HSE06 gives Zn2MnSbO6 (P1) a computed lowest direct bandgap of 2.90 eV and a bandgap calculated with spin–orbit coupling (SOC) of 2.90 eV.
HSE06 predicts that Sb₂OSe₂ (C2/m) has a computed lowest direct bandgap of 1.53 eV, a bandgap calculated with spin–orbit coupling (SOC) of 1.36 eV and a computed spin-orbit-corrected direct band-gap energy of 1.46 eV.
HSE06 predicts that In₂ZnSe₂S₂ (P1) has a computed lowest direct bandgap of 2.18 eV and a bandgap calculated with spin–orbit coupling (SOC) of 2.14 eV.
HSE06 gives Sn₃Te₂Cl₂ (C2/m) a computed lowest direct bandgap of 1.08 eV, a bandgap calculated with spin–orbit coupling (SOC) of 0.29 eV and a computed spin-orbit-corrected direct band-gap energy of 0.96 eV.
GW (G₀W₀@r2SCAN) gives BiMg₂O₆As (Cmcm) a computed lowest direct bandgap of 5.81 eV, a quasiparticle renormalization factor Z at the VBM of 0.79, a spectral weight of the quasiparticle peak at the CBM of 0.84, a bandgap calculated with spin–orbit coupling (SOC) of 5.41 eV and a computed spin-orbit-corrected direct band-gap energy of 5.41 eV.
HSE06 gives Li₇VAs₄ (lithium vanadium arsenide) (C2/c) a computed lowest direct bandgap of 1.82 eV and a bandgap calculated with spin–orbit coupling (SOC) of 1.67 eV.
HSE06 gives MgGaO₄B (Pnma) a computed lowest direct bandgap of 5.31 eV and a bandgap calculated with spin–orbit coupling (SOC) of 5.29 eV.
HSE06 gives Na2LaBiSe4 (P2/m) a computed lowest direct bandgap of 2.47 eV, a bandgap calculated with spin–orbit coupling (SOC) of 1.71 eV and a computed spin-orbit-corrected direct band-gap energy of 2.00 eV.
HSE06 gives CuInZrSe₃ (copper indium zirconium selenide) (Cmcm) a computed lowest direct bandgap of 0.79 eV and a bandgap calculated with spin–orbit coupling (SOC) of 0.78 eV.
HSE06 gives Na3Li2IrO6 (C2/m) a computed lowest direct bandgap of 0.58 eV.
HSE06 gives TaC₂H₆TeCl₅ (Cmc2₁) a computed lowest direct bandgap of 2.71 eV, a bandgap calculated with spin–orbit coupling (SOC) of 2.60 eV and a computed spin-orbit-corrected direct band-gap energy of 2.60 eV.
HSE06 gives Swarts reagent (R-3) a computed lowest direct bandgap of 6.29 eV, a bandgap calculated with spin–orbit coupling (SOC) of 5.86 eV and a computed spin-orbit-corrected direct band-gap energy of 6.24 eV. When SbF3 (Ama2) is measured, the optical gap is 4.3 eV (UV-vis-NIR absorption edge).
HSE06 predicts that Ag₂La₂O₂SeS (P4mm) has a computed lowest direct bandgap of 2.24 eV and a bandgap calculated with spin–orbit coupling (SOC) of 2.18 eV.
HSE06 predicts that CuCoIrO₆ (copper cobalt iridium oxide) (P31c) has a computed lowest direct bandgap of 1.31 eV.
HSE06 predicts that C₁₅H₁₅F₃N₄O₂ (P-1) has a computed lowest direct bandgap of 3.37 eV and a bandgap calculated with spin–orbit coupling (SOC) of 3.35 eV.
r2SCAN+rVV10 gives AlV₄Te₈ (aluminum vanadium telluride) (F-43m) a computed lowest direct bandgap of 0.14 eV and a bandgap calculated with spin–orbit coupling (SOC) of 0.00 eV.
r2SCAN+rVV10 gives LaYCl₆ (lanthanum yttrium chloride) (R-3) a computed lowest direct bandgap of 4.89 eV.
GW (G₀W₀@HSE06) predicts that cubic GeTe (Fm-3m) has a computed lowest direct bandgap of 0.37 eV, a quasiparticle renormalization factor Z at the VBM of 0.78 and a spectral weight of the quasiparticle peak at the CBM of 0.78.
r2SCAN+rVV10 predicts that Sr₃AsN (Imma) has a computed lowest direct bandgap of 0.96 eV.
HSE06 gives Na₃Ba₂NpS₆ (sodium barium neptunium sulfide) (C2/m) a computed lowest direct bandgap of 1.90 eV.
HSE06 predicts that Sr₂ZnReO₆ (strontium zinc rhenium oxide) (P2₁/c) has a computed lowest direct bandgap of 1.19 eV.
GW (G₀W₀@r2SCAN) predicts that Bi₃GaO₆ (bismuth gallium oxide) (Cmc2₁) has a computed lowest direct bandgap of 4.10 eV, a quasiparticle renormalization factor Z at the VBM of 0.76, a spectral weight of the quasiparticle peak at the CBM of 0.82, a bandgap calculated with spin–orbit coupling (SOC) of 3.29 eV and a computed spin-orbit-corrected direct band-gap energy of 3.45 eV.
HSE06 predicts that monobasic potassium phosphate (P2₁/c) has a computed lowest direct bandgap of 7.37 eV and a bandgap calculated with spin–orbit coupling (SOC) of 7.31 eV. Measurements on KH2PO4 (I-42d) find a band gap of 7.0 eV (298 K).
r²SCAN gives AgLiP₂S₆ (C2/c) a computed lowest direct bandgap of 2.15 eV.
HSE06 predicts that KGaSe₂O₈ (C2/m) has a computed lowest direct bandgap of 5.19 eV and a bandgap calculated with spin–orbit coupling (SOC) of 5.04 eV.
HSE06 predicts that Cs₄P₂Se₉ (C2/c) has a computed lowest direct bandgap of 2.44 eV and a bandgap calculated with spin–orbit coupling (SOC) of 2.43 eV.
r²SCAN gives TlCeF₆ (thallium cerium fluoride) (Fm-3m) a computed lowest direct bandgap of 0.22 eV and a bandgap calculated with spin–orbit coupling (SOC) of 0.20 eV.
HSE06 predicts that HgBeTe2 (P-4m2) has a computed lowest direct bandgap of 1.53 eV, a bandgap calculated with spin–orbit coupling (SOC) of 0.92 eV and a computed spin-orbit-corrected direct band-gap energy of 1.24 eV.
HSE06 gives Pt₃TeO₈ (P6₃mc) a computed lowest direct bandgap of 1.57 eV, a bandgap calculated with spin–orbit coupling (SOC) of 1.41 eV and a computed spin-orbit-corrected direct band-gap energy of 1.57 eV.
HSE06 gives ZrInCuTe₂S (Cmcm) a computed lowest direct bandgap of 0.38 eV, a bandgap calculated with spin–orbit coupling (SOC) of 0.21 eV and a computed spin-orbit-corrected direct band-gap energy of 0.21 eV.
HSE06 gives KSn2I5 (I4/mcm) a computed lowest direct bandgap of 2.07 eV, a bandgap calculated with spin–orbit coupling (SOC) of 1.86 eV and a computed spin-orbit-corrected direct band-gap energy of 1.90 eV.
HSE06 predicts that Co₂BiBP₂O₁₀ (P2₁/m) has a computed lowest direct bandgap of 4.94 eV and a bandgap calculated with spin–orbit coupling (SOC) of 4.72 eV.